r²SCAN gives the beryllium mercury zinc sulfide BeHgZn₂S₄ (space group #160) (+1.5% [1-100] uniaxial strain, lateral dimensions fixed) a lowest zone-center optical phonon frequency (negative if imaginary) of 29.09 cm⁻¹, a mean high-frequency relative permittivity of 6.000 and an orientationally averaged refractive index in the long-wavelength limit of 2.450.
r²SCAN predicts that In5P3As2 (space group C2) has a formation enthalpy of -0.4 eV per atom.
SCAN predicts that CsCl-type LaCd (space group Pm-3m) has a volume of 30 A^3/atom. As measured, LaCd (Pm-3m) has a volume of 29.66 Å³/atom (diffraction).
HSE06 gives the palladium gallium oxide PdGaO₂ (space group #166) a computed band gap of 0.0 eV.
r²SCAN predicts that ordered Mg₀.₅Cd₀.₂₅Zn₀.₂₅O (space group #160) (uniaxial [0001] strain of +2%) has an elastic strain energy of 3.445 meV atom⁻¹ and a stress along the uniaxial loading direction (positive for tension) of 5.531 GPa.
PBEsol predicts that the calcium platinum phosphide CaPtP (space group #109) has an intrinsic resistivity at 300 K of 32 μΩ·cm.
r²SCAN predicts that intermetallic ScIrCu (space group #63) (remark: without LO-TO splitting) has a highest-frequency Γ mode without LO–TO splitting of 257 cm⁻¹.
r²SCAN predicts that Ta3FeRh2 (space group P4/mmm) (on the lattice of Hf3FeRh2) has a net magnetic moment μ of 0.2 μB/atom.